1. WMoPt$_{2}$ (I4/mmm, No. 139): r2SCAN+SOC (remark: doubtful: it includes the strain energy of another functional's geometry) relative energy E$_{rel}$ (reference: Pmm2 structure) 68.06 meV atom⁻¹
2. monoclinic Ba$_{2}$BiSbO$_{6}$: DFT-r2SCAN atomic volume 16 Å³/atom; vs experiment: volume = 15.54 Å³/atom (diffraction)
3. Ga$_{3}$Al$_{4}$N$_{7}$ (R3m, No. 160): DFT (LDA) (remark: doubtful: it includes the strain energy of another functional's geometry) heat of formation -1.3 eV/atom
4. NOF (P2$_{1}$2$_{1}$2$_{1}$, No. 19), at 3 GPa: rVV10 (remark: doubtful: the cells may differ in a second way, such as a distortion that only some of them made, so their differences needn't come from the stated change) lowest zone-centre optic mode frequency (negative when imaginary) 59.08 cm^-1